Calculated properties

compound & space group & case & functional & result & observed \\
\hline
Cs$_3$NbSe$_2$Te$_2$ & Fmm2, no. 42 & - & PBEsol+D3(BJ) & hole mass (harmonic mean over directions) 1.135 m_e & - \\
Cs$_2$GeF$_6$ & Fm$\bar{3}$m, no. 225 & - & DFT-r2SCAN & volume 20.1 Å³/atom & volume = 20.18 Å³/atom (diffraction) \\
LiCuAg3Zn4 & Imm2 & - & optB88-vdW & density of states within about 0.2 eV of the Fermi level 0.271 states/eV per atom & - \\
C₇H₄BrNS & No. 4 & external pressure of 3 GPa & optB88-vdW & mean electron mass 1.72 m_e & - \\
γ''-NbNi3 & I4/mmm & +0.75% biaxial strain in the (001) plane & DFT-r2SCAN & lattice constant a 3.632 Å; lattice constant c 7.359 Å; density 9.202 g/cm³; mean distance to the nearest neighbour 2.568 Å; shortest distance from Ni to its first shell of neighbours 2.568 Å; longest distance from Ni to its first shell of neighbours 2.585 Å & unstrained NbNi3 (γ'' (body-centred tetragonal), I4/mmm): a = 3.624, c = 7.406 Å \\
BaSrCaFeO6 & P42/mmc & - & SOGGA & calculated band gap 0.00 eV & - \\
MgZr$_4$InC$_2$ & P$\bar{6}$m2, no. 187 & - & DFT-PBEsol & calculated band gap 0.00 eV & - \\
Ti$_4$Co$_3$IrP$_4$ & P$\bar{4}$3m, no. 215 & - & DFT-PBEsol & calculated band gap 1.10 eV & - \\